Calculated properties

Experimentally, InN (F-43m) has a highest zone-centre phonon of 457 cm⁻¹ (film, Raman scattering). revTPSS gives indium mononitride (remark: without LO-TO splitting) an ω_max(Γ) of 553 cm^-1.
r2SCAN+rVV10 gives orthorhombic beryllium silicon nitride (Pna2_1) a shear modulus of a randomly oriented polycrystal of 188 GPa, a polycrystalline Young's modulus E of 447 GPa, a Poisson coefficient ν in the isotropic approximation of 0.187, an elastic tensor component C11 of 530 GPa, an elastic tensor component C12 of 127 GPa and an elastic tensor component C13 of 80.6 GPa.
r²SCAN gives Heusler Ni2HfGa a cohesion energy of 5.19 eV/atom.
In the lab, In2O3 (phase not stated) shows a Young's modulus of 160.03 GPa (film, 298 K, crystallised by plasma bombardment at -800 V bias, on glass, 30 nm indentation depth, nanoindentation). B3LYP gives c-diindium trioxide a shear modulus of a randomly oriented polycrystal of 64.4 GPa, a polycrystalline Young's modulus E of 170 GPa, a Poisson coefficient ν in the isotropic approximation of 0.321, an elastic tensor component C11 of 246 GPa, an elastic tensor component C12 of 114 GPa and an elastic tensor component C13 of 114 GPa.
B3LYP predicts that ScCu2 (I4/mmm) has an a-axis length of 3.354 Å and a c of 8.376 Å.
As measured, ScNi (Pm-3m) has a volume of 15.94 Å³/atom (diffraction). PBEsol predicts that ScNi (Pm-3m) has a V/N of 15.2 Å³/atom.
Experiment gives Rb3Ta2AsS11 (Cc) an optical gap of 2.21 eV (powder, electronic absorption spectroscopy). B3LYP predicts that Rb3Ta2AsS11 (Cc) (at the r2SCAN+rVV10 geometry) has a calculated minimum direct energy gap of 3.26 eV.
LAK predicts that Ba2CuTeO6 (C2/m) (remark: in its own antiferromagnetic order) has a net magnetic moment μ of 0.00 μB/atom.
Experimentally, BeS (F-43m) has a = 4.86 Å (sphalerite, powder). B3LYP gives zinc-blende BeS (F-43m) an a-axis length of 4.898 Å.
In experiments on Sc2O3 (Ia-3), the volume is 11.80 Å³/atom (diffraction). r2SCAN+D3 gives bixbyite scandium sesquioxide a V/N of 11.8 Å³/atom.
When NaBr (Fm-3m) is measured, the volume is 26.64 Å³/atom (diffraction). rev-vdW-DF2 predicts that rock-salt sodium bromide has a V/N of 26.4 Å³/atom.
In experiments on GdAgGe (P-62m), a = 7.154, c = 4.237 Å (single crystal, single-crystal X-ray diffraction). HSE06+D3 predicts that GdAgGe (P-62m) has an a-axis length of 7.041 Å and a c of 4.196 Å.
Experimentally, KCl (Fm-3m) has a refractive index of 1.4904 (at 589 nm, 293 K, relative to air). r2SCAN+rVV10 with independent particles and r2SCAN+rVV10's gap, at long wavelengths gives muriate of potash (at the r2SCAN+rVV10 geometry) a n of 1.58 and a birefringence of 0.000.
When NdGaO3 (Pnma) is measured, the volume is 11.44 Å³/atom (diffraction). AM05 gives neodymium gallium oxide (Pnma) a V/N of 11.6 Å³/atom.
Experiment gives Cu2CdSnSe4 (I-42m) a volume of 24.26 Å³/atom (diffraction). PBEsol gives stannite copper cadmium tin selenide a V/N of 24.0 Å³/atom.
PBEsol predicts that cubic Laves phase LaPt2 has a formation energy per atom of -1.08 eV/atom.
When BaTiSi3O9 (P-6c2) is measured, the bulk modulus is 117.9 GPa (benitoite, low-pressure hexagonal, single crystal, single-crystal X-ray diffraction compression). vdW-DF-cx predicts that benitoite-type BaTiSi3O9 has a bulk modulus K of 115 GPa.
When SnO2 (P42/mnm) is measured, the longitudinal speed of sound is 6.91 km/s (rutile, polycrystal), the transverse speed of sound is 3.4 km/s (cassiterite, mean value for mineral) and the Debye temperature is 563 K (rutile). AM05 gives rutile tin(IV) oxide (P4_2/mnm) a longitudinal sound velocity of 6.69 km s⁻¹, a vT of 3.61 km s⁻¹ and a characteristic Debye temperature Θ of 508 K.
Experiment gives Ni2MnGa (Fm-3m) a = 5.82 Å (L2_1 Heusler, austenite, above martensitic transformation, approximate, neutron diffraction). PBE0 predicts that cubic Heusler Ni2MnGa has an a-axis length of 5.859 Å.
HSE06+D3 gives sylvanite (AgAuTe4) an elastic tensor component C33 of 114 GPa, an elastic tensor component C44 of 21.0 GPa and an elastic tensor component C66 of 43.4 GPa.
Experiment gives TlGaTe2 (I4/mcm) a volume of 30.48 Å³/atom (diffraction). vdW-DF-cx gives TlGaTe2 (I4/mcm) a V/N of 29.8 Å³/atom.
LDA predicts that In4(P2S6)3 (P2_1/c) has a calculated minimum direct energy gap of 1.59 eV.
LAK gives Cs2Cd3Te4 (Ibam) a formation energy per atom of -0.89 eV/atom.
Experimentally, EuIn2As2 (P63/mmc) has a volume of 27.42 Å³/atom (90 K, diffraction). r2SCAN+rVV10 predicts that EuIn2As2 (P6_3/mmc) has a V/N of 27.4 Å³/atom.
revPBE+D3 predicts that dipotassium disilicate (Cc) has a calculated minimum direct energy gap of 4.67 eV.
In experiments on ScNi2 (Fd-3m), the formation enthalpy is -129 kJ/mol (give or take 0.024, by direct synthesis calorimetry). BEEF-vdW gives MgCu2-type ScNi2 a formation energy per atom of -0.52 eV/atom.
PBE predicts that thortveitite-type dimanganese diphosphate (C2/m) (remark: in its own antiferromagnetic order) has a net magnetic moment μ of 0.00 μB/atom.
Measurements on Tb4GaSbS9 (Aea2) find a = 13.53, b = 13.85, c = 14.05 Å (293 K, diffraction, on the paper's own axes). r2SCANh gives Tb4GaSbS9 (Aea2) an a-axis length of 13.519 Å, a length of lattice vector b of 13.884 Å and a c of 14.139 Å.
Experiment gives NbB (Cmcm) a = 3.297, b = 8.722, c = 3.165 Å (on the paper's own axes). RPBE gives CrB-type niobium monoboride an a-axis length of 3.319 Å, a length of lattice vector b of 8.797 Å and a c of 3.186 Å.
When RbSc(SeO3)2 (P63mc) is measured, the volume is 16.57 Å³/atom (298 K, diffraction). MS2 predicts that RbSc(SeO3)2 (P6_3mc) has a V/N of 16.9 Å³/atom.
LAK gives MnSn2 (I4/mcm) (remark: in its own antiferromagnetic order) a net magnetic moment μ of 0.00 μB/atom.
Measurements on BiOI (P4/nmm) find a volume of 24.34 Å³/atom (295 K, diffraction). MS2 predicts that matlockite-type bismuth(III) oxyiodide has a V/N of 25.6 Å³/atom.